Simulation summary

hafnium(IV) oxide (No. 137)
functional: revPBE
average volume per atom: 11.5 Å3/atom
measured: HfO2 (P21/c): volume = 11.53 Å³/atom (diffraction)

Pd2Ni3PtSi2 (No. 6)
functional: DFT (PBE)
electronic density of states near the Fermi level (within about 0.2 eV): 0.494 states/eV per atom

ordered Na1.5Li0.5ZnS2 (No. 44), 10 GPa
functional: DFT-LDA
conduction-band effective mass: 0.26 m0

cobalt ferrite (No. 227), (001) biaxial strain, ε = -2%
functional: DFT (PBE)
magnetization M: 0.71 Bohr magnetons per atom
measured: unstrained CoFe2O4 (spinel, Fd-3m): saturation moment per atom = 0.529 μB

ScIrSb (P-62m)
functional: DFT (PBEsol)
E_form: -0.76 eV atom⁻¹

PbZnSSe (No. 156), 1.5 GPa
functional: r2SCAN meta-GGA
average volume per atom: 27.3 Å3/atom

ordered Si0.5Ge0.5 (No. 51)
functional: HSE06@PBE
theoretical min. direct gap: 1.140 eV

anatase-type zirconium(IV) oxide (No. 141), (001) biaxial strain, ε = +1%
functional: DFT (PBEsol)
lattice constant a: 4.041 Å
c lattice constant: 10.53 Å
ρ_calc: 4.762 g cm⁻³
average nearest-neighbor distance: 2.080 Å
distance from zirconium to the closest atom in its first coordination shell: 2.080 Å
maximum distance from Zr to its first-shell neighbors: 2.137 Å
measured: unstrained ZrO2 (monoclinic, P21/c): density = 5.65 g/cm³

trigermanium tetranitride (No. 220), (111) biaxial strain, ε = -1.5%
functional: PET-OMAD-S (machine-learned potential)
strain-induced change in total energy: 6.763 meV atom⁻¹
direction-averaged in-plane stress σip (positive for tension): -6.506 GPa

cubic potassium chlorostannate (No. 225)
functional: DFT (PBE)
average volume per atom: 29.8 Å3/atom
measured: volume = 27.45 Å³/atom (diffraction)

Li2AuBi (F-43m)
functional: PET-MAD-S 1.6 (machine-learned potential)
remark: without LO-TO splitting
highest phonon wavenumber at q = 0 (without LO–TO splitting): 277 1/cm

dhcp aluminium
functional: PET-OMat-S (machine-learned potential)
Voigt–Reuss–Hill shear modulus: 26.95 GPa
modulus of elasticity (Hill average): 72.38 GPa
energy relative to fcc: 14.69 meV atom⁻¹
measured: Al (Fm-3m): shear modulus = 25 GPa (approximate), Young's modulus = 70 GPa (thin rod)

Ca5Ge3H (No. 140), shear strain of +6.75% between the [100] and [001] directions
functional: r2SCAN+D3(BJ)
strain-induced change in total energy: 11.45 meV atom⁻¹
σ_shear: 2.392 GPa

NiCoMnSi (No. 216)
functional: SevenNet-l3i5 (machine-learned potential)
E_form: -0.40 eV atom⁻¹

WVS2Te2 (P-6m2)
functional: PBE+D3(BJ)
E_form: -0.54 eV atom⁻¹

GeSc2Se2Te2 (No. 5), C2-ordered
functional: r2SCAN0
theoretical band gap Eg: 1.67 eV

CdCs3Cl5 (No. 140)
functional: RPBE
theoretical min. direct gap: 3.851 eV

CoFeLa2Si2 (No. 115), (001) biaxial strain, ε∥ = -2.25%, ε⊥ = 0
functional: PET-OMat-S (machine-learned potential)
strain-induced change in total energy: 15.23 meV atom⁻¹
direction-averaged in-plane stress σip (positive for tension): -5.336 GPa

PbSi7C8 (P3m1)
functional: DFT (PBE)
E_form: 0.07 eV atom⁻¹

CoFeTe2 (No. 44)
functional: r2SCAN meta-GGA
remark: doubtful: it includes the strain energy of another functional's geometry
E_form: 0.11 eV atom⁻¹

ordered PbS0.5Se0.5 (No. 129)
functional: HSE06 hybrid DFT
theoretical band gap Eg: 0.90 eV
measured: PbS0.5Se0.5 (alloy, Fm-3m): band gap = 0.33 eV (300 K)

SnMgNa2 (No. 194)
functional: PET-OMat-S (machine-learned potential)
lowest optical phonon frequency at Γ (imaginary shown as negative): 47.22 1/cm

ferruccite (NaBF4) (Cmcm), +2.4% shear strain between [010] and [001]
functional: DFT (PBEsol)
εs: 4.7

GaCu2Sr (No. 166)
functional: PBE+D3(BJ)
average volume per atom: 20.3 Å3/atom
measured: volume = 20.96 Å³/atom (diffraction)

PdPt5Ge2Si (No. 38)
functional: r2SCAN meta-GGA
electronic density of states near the Fermi level (within about 0.2 eV): 0.213 states/eV per atom

Al2Ga3N2Sb3 (No. 8)
functional: DFT (PBEsol)
N-site bond length averaged over the 4 nearest neighbours: 2.000 Å

ordered HgMn2Se2.5Te0.5 (No. 156)
functional: r2SCAN meta-GGA
magnetization M: 1.67 Bohr magnetons per atom

ordered Ta0.5Nb0.5Ru (No. 99), 8 GPa
functional: r2SCAN meta-GGA
remark: doubtful: the average over energy may be far from the value at the Fermi level itself, and can even change the other way
electronic density of states near the Fermi level (within about 0.4 eV): 0.771 states/eV per atom

SnVS2Se2 (No. 156), (0001) biaxial strain, ε = +0.8%
functional: r2SCAN+D3(BJ)
εzz (z normal to the (0001) plane): -0.739 %

MoHfO5 (No. 5)
functional: DFT (PBE)
average volume per atom: 12.6 Å3/atom

calcium nitride chloride (No. 164)
functional: DFT (PBE)
elastic stiffness coefficient c33: 129.0 GPa
elastic stiffness coefficient c44: 12.75 GPa

Hf3S5Te, 2D form, +6% equibiaxial in-plane strain
functional: DFT (PBE)
remark: without LO-TO splitting
highest phonon wavenumber at q = 0 (without LO–TO splitting): 294 1/cm